Calculated properties

Experiment gives CsSbF6 (R-3) a volume of 18.62 Å³/atom (diffraction). When cubic CsSbF6 [No. 225] is calculated with HSE06, the cell volume per atom is 29.3 Å^3/atom.
When tetragonal ordered PbS0.25Se0.5Te0.25 [No. 123] ((001)-plane biaxial strain: -0.5%) is calculated with PBEsol, the cell volume per atom is 28.8 Å^3/atom.
When orthorhombic B4PAsSb2 [No. 25] (at a pressure of 3 GPa) is calculated with r2SCAN, the cell volume per atom is 14.9 Å^3/atom.
We ran HSE06 on orthorhombic ZnRh2Ti [No. 47] and found that its cell volume per atom is 13.9 Å^3/atom.
Measurements on VB2 (P6/mmm) find a volume of 7.93 Å³/atom (295 K, diffraction). We ran PBEsol on AlB2-type VB2 [No. 191] and found that its cell volume per atom is 7.7 Å^3/atom.
When orthorhombic VCu2CsS4 [No. 40] is calculated with HSE06, the cell volume per atom is 25.1 Å^3/atom.
Experimentally, Ni3Ti (P63/mmc) has a volume of 11.67 Å³/atom (diffraction). When orthorhombic Ni3Ti [No. 69] is calculated with vdW-DF3-opt2, the cell volume per atom is 11.5 Å^3/atom.
When orthorhombic V4CoTiHf2Ge4 [No. 38] is calculated with PBEsol, the cell volume per atom is 15.2 Å^3/atom.
When rhombohedral ordered Cd0.75Hg0.25S0.25Te0.75 [No. 160] is calculated with r2SCAN, the cell volume per atom is 32.7 Å^3/atom.
We ran LDA on Cs3KI4 [Cmmm] and found that its cell volume per atom is 47.3 Å^3/atom.
When Sr2MnZnO2S2 [Cm] is calculated with r2SCAN, the cell volume per atom is 19.5 Å^3/atom.
We ran OFR2 on tetragonal GaPt2TiCa [No. 119] and found that its cell volume per atom is 18.8 Å^3/atom.